Computed values

Compound & Symmetry & Case & lab value & Method & Remark & Result \\
\hline
ZrNiAl & P-62m & (10-10) surface, 6.0 Å film & - & DFT-PBE & - & WF 3.61 eV \\
ordered AlAs$_{0.25}$Sb$_{0.75}$ & P$\bar{4}$3m, no. 215 & - & - & PBE+D3(BJ) & - & bulk elastic modulus 58 GPa \\
demicheleite-(I) (BiSI) & - & Cl dopant on a S site, site fraction 1/8 & - & PBE+D3(BJ) & - & substitutional energy 0.30 eV \\
WC-type MoP & - & - & - & DFT (LDA) & - & density of states within about 0.2 eV of the Fermi energy 0.399 states/eV per atom; average Fermi velocity 6.139 10⁵ m/s \\
Sb4S3Te3 & P-1 & - & - & DFT (LDA) & - & theoretical energy of the lowest unoccupied state relative to the highest occupied state 0.049 eV \\
PdAu$_2$ & Cmcm, no. 63 & (0 0 1) facet, 4.1 Å slab & - & DFT (LDA) & doubtful & density of states within about 0.2 eV of the Fermi energy 0.494 states/eV per atom \\
ZrTiSiGe & P21/m & (010) surface, 7.4 Å film & - & DFT-PBEsol & - & density of states within about 0.2 eV of the Fermi energy 0.649 states/eV per atom \\
Zr3NbC4 & R-3m & neutral Zr vacancy (site 2 of 2), 32-atom cell & - & DFT-PBE & - & density of states within about 0.4 eV of the Fermi energy 0.320 states/eV per atom \\
MoPtNi & Imm2, no. 44 & (1 0 0) facet, 4.0 Å slab & - & DFT (LDA) & - & density of states within about 0.2 eV of the Fermi energy 1.234 states/eV per atom \\
CuTiGe & Cmcm, no. 63 & - & - & DFT-PBE & - & a-axis length 3.772 Å; b-axis length 9.161 Å; unit-cell edge length c 5.148 Å; calculated density 6.871 g/cm³; mean nearest-neighbor separation 2.520 Å; shortest interatomic distance 2.488 Å \\
WSeS & P$\bar{6}$m2, no. 187 & Cl dopant on a Se site (site 1 of 2), 8.33% Cl doping & WSeS (P3m1): optical gap 1.89 eV (film, 1 layer, 4 K, reflectance contrast and photoluminescence) & DFT-PBEsol & - & theoretical widest DOS gap near the Fermi level E$_F$ 0.245 eV; theoretical energy of the lowest unoccupied state relative to the highest occupied state 0.000 eV \\
HfNb$_3$Al$_2$C$_2$ & P3m1, no. 156 & Ga dopant on an Al site (next to 6 Al, 3 Hf and 3 Nb), 12.5% Ga doping & - & DFT-PBE & - & density of states within about 0.4 eV of the Fermi energy 0.355 states/eV per atom \\
Ge$_5$C & I$\bar{4}$m2, no. 119 & - & - & DFT-PBEsol & - & density of states within about 0.4 eV of the Fermi energy 0.142 states/eV per atom \\
Li$_2$FeCoO$_4$ & R$\bar{3}$m, no. 166 & Zn dopant on a Li site, site fraction 1/8 & - & DFT-PBEsol & - & cell spin magnetic moment 7 Bohr magnetons; largest single-site spin moment (m$_{max}$) 3.491 Bohr magnetons \\
ordered HfSe$_{0.75}$S$_{1.25}$ & Cm, no. 8 & - & - & DFT (LDA) & doubtful: it includes the strain energy of another functional's geometry & E$_{form}$ -1.55 eV per atom \\
EuPbTe$_2$ & R$\bar{3}$m, no. 166 & - & - & DFT-PBEsol & - & largest single-site spin moment (m$_{max}$) 7.041 Bohr magnetons \\